Computed values

When Mg$_{2}$Rh$_{4}$Pt$_{2}$B (space group I4/mmm) is calculated with r2SCAN meta-GGA, the Fermi-level density of states g(E$_{F}$) in the presence of SOC is 0.71 per eV per atom and the cohesive energy E$_{c}$ including the spin-orbit interaction is 5.04 eV atom⁻¹.
We ran r2SCAN meta-GGA on Y2AlSn (space group Amm2) and found that its absorption cross section per particle volume (C$_{abs}$/V) for a small sphere immersed in water, 400 to 700 nm is 15 μm²/μm³ and its absorption cross section per particle volume (C$_{abs}$/V) for a small sphere immersed in water, 700 to 1350 nm is 7.7 μm²/μm³.
When Cu$_{2}$CrTi$_{3}$(PO$_{4}$)$_{6}$ (space group R3) is calculated with r2SCAN+U, the closest P–O contact distance is 1.50 Å, the closest Ti–O contact distance is 1.88 Å, the closest Cr–O contact distance is 1.93 Å and the closest Cu–O contact distance is 2.19 Å.
We ran r2SCAN meta-GGA on ThTl (space group Pbcm) and found that its ΔH$_{f}$ is -0.3 eV atom⁻¹.
We ran r2SCAN meta-GGA on ScZr$_{2}$In$_{3}$ (space group Cmmm) and found that its J$_{s}$ is 0.087 T and its spin polarization at the Fermi level is 8 %.
We ran r2SCAN meta-GGA on KEu(CO$_{3}$)$_{2}$ (space group C2/c) and found that its 3p-projected electron count per K site in the occupied bands is 6.0, its K 3p-band center vs. VBM (occupied states) is -11.58 eV, its 5d-projected electron count per Eu site in the occupied bands is 1.1, its Eu 5d-band center vs. VBM (occupied states) is -4.39 eV, its 4f-projected electron count per Eu site in the occupied bands is 6.2 and its Eu 4f-band center vs. VBM (occupied states) is -1.09 eV.
We ran r2SCAN meta-GGA on CaBi$_{2}$S$_{2}$F$_{4}$ (space group I4/mmm) and found that its formation energy relative to the convex hull is 22 meV per atom, its E$_{coh}$ is 4.11 eV atom⁻¹, its mass per unit volume is 6.71 g/cm3 and its ΔE$_{f}$ with SOC is -2.229 eV atom⁻¹.
When ThCd2Pb (space group P4/mmm) is calculated with r2SCAN meta-GGA, the average volume per atom is 27 Å³/atom.
When α-NbO$_{2}$ (space group I4$_{1}$/a) is calculated with r2SCAN shifted to the HSE06 gap, the ordinary-ray index of refraction at a wavelength of 589 nm is 2.64 and the n$_{c}$(589 nm) is 3.30.
When K$_{2}$SrP$_{2}$O$_{7}$ (space group P2$_{1}$/c) is calculated with r2SCAN shifted to the HSE06 gap, the n at 589 nm along the indicatrix axis 24° from the crystallographic c axis is 1.56, the refractive index n along [010] at λ = 589 nm is 1.57 and the refractive index at 589 nm in a direction 39° from the a axis is 1.58.
We ran r2SCAN+rVV10 on Rb$_{2}$PdCl$_{4}$ (space group P4/mmm) and found that its ΔH$_{f}$ is -1.7 eV atom⁻¹.
When SrAl2TeO6 (space group C2/c) is calculated with r2SCAN meta-GGA, the principal component of the electric field gradient at the strontium site is 4.82 ×10²¹ V/m², the asymmetry parameter η of the Sr EFG tensor is 0.93, the Sr quadrupolar coupling constant C$_{Q}$ (absolute value) is 35.5 MHz, the frequency of the uppermost Sr NQR line is 5.48 MHz, the principal component of the electric field gradient at the aluminum site is 1.90 ×10²¹ V/m² and the asymmetry parameter η of the Al EFG tensor is 0.59.
When ScNb4Te8 (space group P63/mmc) is calculated with r2SCAN+rVV10, the N(E$_{F}$) is 0.41 per eV per atom.
We ran HSE06 hybrid DFT on BaZnOS (space group Cmcm) and found that its computed band gap E$_{g}$ is 3.4 eV. As measured, BaZnOS (Cmcm) has a band gap of 3.9 eV (powder, diffuse reflectance).
When Ca$_{10}$Bi$_{4}$O$_{3}$ (space group I4/mmm) is calculated with r2SCAN+rVV10, the maximum ρλ over the transport axes is 297 ×10⁻¹⁶ Ω m².
When Sr2CaZnN (space group P4/mmm) is calculated with r2SCAN+rVV10, the magnetic moment per atom is 0.0 μB/atom.
When KLiRhF5 (space group C2/c) is calculated with r2SCAN meta-GGA, the m$_{e}$* along c is 0.85 mₑ.
When Sr$_{3}$MgSb$_{2}$O$_{9}$ (space group P$\bar{3}$m1) is calculated with r2SCAN meta-GGA, the electron DOS effective mass is 0.30 mₑ, the electron effective density of states (Nc) at room temperature is 4.2e+18 cm^-3, the E$_{CB2}$ − E$_{CB1}$ is 3.84 eV, the effective hole mass is 1.9 mₑ, the m$_{dh}$* is 2.9 mₑ and the VB effective density of states at room temperature is 1.3e+20 cm^-3.
When Fe5Al2Si (space group I4/mmm) is calculated with HSE06 hybrid DFT, the computed band gap E$_{g}$ is 0.0 eV.
We ran r2SCAN meta-GGA on SrMgRh2Ga2 (space group P-3m1) and found that its ΔH$_{f}$ is -0.7 eV atom⁻¹.
When BaCo$_{3}$O$_{6}$ (space group C2/m) is calculated with r2SCAN+U shifted to the HSE06 gap, the RI (long-wavelength limit) is 2.29, the ε$_{∞}$ is 5.25, the real refractive index (589 nm) is 2.47, the Δn (long-wavelength limit) is 0.285, the 589 nm birefringence is 0.385 and the Abbe number (ν$_{d}$) is 7.0.
We ran r2SCAN meta-GGA on CsCl-type ScMg (remark: metallic, and in good metals electrons carry most of the heat) and found that its K/μ is 1.64, its longitudinal speed of sound is 6.18 km s⁻¹, its speed of sound (transverse waves) is 3.58 km s⁻¹, its average sound velocity is 3.98 km s⁻¹, its Debye temperature is 414 K and its κ$_{min}$ is 0.91 W/(m·K).
When BaMn$_{2}$V$_{2}$O$_{8}$ (space group I4$_{1}$/acd) is calculated with HSE06 hybrid DFT, the computed minimum direct band gap is 3.54 eV.
We ran r2SCAN+rVV10 on MgBeTe2 (space group I-42d) and found that its stiffness matrix element C$_{11}$ is 73.7 GPa, its stiffness matrix element C$_{12}$ is 37.6 GPa, its stiffness matrix element C$_{13}$ is 38.5 GPa, its stiffness matrix element C$_{33}$ is 60.6 GPa, its stiffness matrix element C$_{44}$ is 31.1 GPa and its stiffness matrix element C$_{66}$ is 27.8 GPa.